DFT results

Calculations on TaCo6Si6 (space group P6/mmm) with DFT (PBEsol) yield a calculated energy gap of 0.00 eV.
With hybrid DFT (HSE06), we obtain for Pd3In(311) surface (space group Pm-3m) (film 4.8 angstroms in thickness) a calculated energy gap of 0.00 eV.
Calculations on Pt3Cu2 (space group R-3m) with hybrid DFT (HSE06) yield a calculated energy gap of 0.00 eV.
Calculations on the (11-20) surface of HfCu2 (space group P6/mmm) (8.4 Å film) with HSE03 yield a calculated energy gap of 0.00 eV.
Calculations on a thin (110)-oriented layer of Sc2PtPd (around 9 angstroms thick, outermost palladium swapped out for nickel) with hybrid DFT (HSE06) yield a calculated energy gap of 0.00 eV.
Calculations on Mn2Se3 (space group R-3) with PBEsol+DMFT yield a calculated energy gap of 0.00 eV.
Calculations on Nb3Au(110) surface (space group P4/mmm) (film 4.8 angstroms in thickness) with HISS yield a calculated energy gap of 0.00 eV. In experiments on bulk Nb3Au (phase not stated), the band gap is 0 eV (a metal, no gap).
With rVV10, we obtain for Hf4C2AsSe(11-20) surface (space group P-6m2) (film 8.5 angstroms in thickness) a calculated energy gap of 0.00 eV.
Calculations on the (001) surface of BaAs3 (space group P21/c) (8.5 Å film) with GW (G₀W₀@r²SCAN) yield a calculated energy gap of 1.13 eV.
With hybrid DFT (HSE06), we obtain for CoCu2Al (space group R3m) a calculated energy gap of 0.00 eV.
With hybrid DFT (HSE06), we obtain for KZnP(11-20) surface (space group P-6m2) (film 12.1 angstroms in thickness) a calculated energy gap of 1.86 eV.
Calculations on the (110) surface of Ti5Pd3 (space group P4/mmm) (6.1 Å film) with hybrid DFT (HSE06) yield a calculated energy gap of 0.00 eV.
Calculations on ScHfPd6 (space group P4/mmm) with MS0 yield a calculated energy gap of 0.00 eV.
Calculations on Ag4SnSb(110) surface (space group P4/mmm) (film 10.5 angstroms in thickness) with hybrid DFT (HSE06) yield a calculated energy gap of 0.00 eV.
Calculations on a (100) film of RuCoNiAl (about 7 Å thick) with hybrid DFT (HSE06) yield a calculated energy gap of 0.00 eV.
With r²SCAN+rVV10, we obtain for In4Sn3O12 (space group P1) a calculated energy gap of 1.68 eV. Experimentally, In4Sn3O12 (alloy, R-3) has an optical gap of 3.8 eV (film, UV absorption edge).
With hybrid DFT (HSE06), we obtain for the (101) surface of GdFe2B2 (space group I4/mmm) (10.0 Å film) a calculated energy gap of 0.00 eV.
Calculations on the (001) surface of Fe8Sn (space group I4/mmm) (3.6 Å film) with DFT (LDA) yield a calculated energy gap of 0.00 eV.
With HISS, we obtain for VMoMnFeAl(11-20) surface (space group R3m) (film 8.1 angstroms in thickness) a calculated energy gap of 0.00 eV.
Calculations on AsP (space group P3m1) with rVV10 yield a calculated energy gap of 0.00 eV. As measured, AsP (alloy, Cmce) has a band gap of 0.23 eV (FTIR absorption).
With evGW@r²SCAN, we obtain for Ba3SrO3 (space group R3m) a calculated energy gap of 0.65 eV.
Calculations on Y2InN(001) surface (space group Cmcm) (film 9.6 angstroms in thickness) with HSEsol yield a calculated energy gap of 0.00 eV.
Calculations on Ti6Al2C(111) surface (space group Fm-3m) (film 4.7 angstroms in thickness) with DFT (PBEsol) yield a calculated energy gap of 0.00 eV.
With hybrid DFT (HSE06), we obtain for Sc6RuP2 (space group P-62m) a calculated energy gap of 0.00 eV.
With hybrid DFT (HSE06), we obtain for CaSn2Te3(11-20) surface (space group P-3m1) (film 4.5 angstroms in thickness) a calculated energy gap of 2.36 eV.
Calculations on Y3Zn2Ga(11-20) surface (space group P-3m1) (film 10.0 angstroms in thickness) with vdW-DF yield a calculated energy gap of 0.00 eV.
With DFT (PBEsol), we obtain for the (110) surface of CdZnTe2 (space group Pmc21) (11.5 Å film) a calculated energy gap of 1.41 eV.
With AM05, we obtain for MgHgI2(11-20) surface (space group R-3m) (film 10.2 angstroms in thickness) a calculated energy gap of 2.55 eV.
With HSEsol, we obtain for Ta2CrCo (space group P4/mmm) a calculated energy gap of 0.00 eV.
Calculations on SnGeC2 (space group P-4m2) with DFT (LDA) yield a calculated energy gap of 1.27 eV.
Calculations on Al2PAs (space group R-3m) with SCAN+rVV10 yield a calculated energy gap of 0.00 eV.
With hybrid DFT (HSE06), we obtain for the (100) surface of Pb5S3SeTe (space group Imm2) (6.4 Å film) a calculated energy gap of 0.00 eV.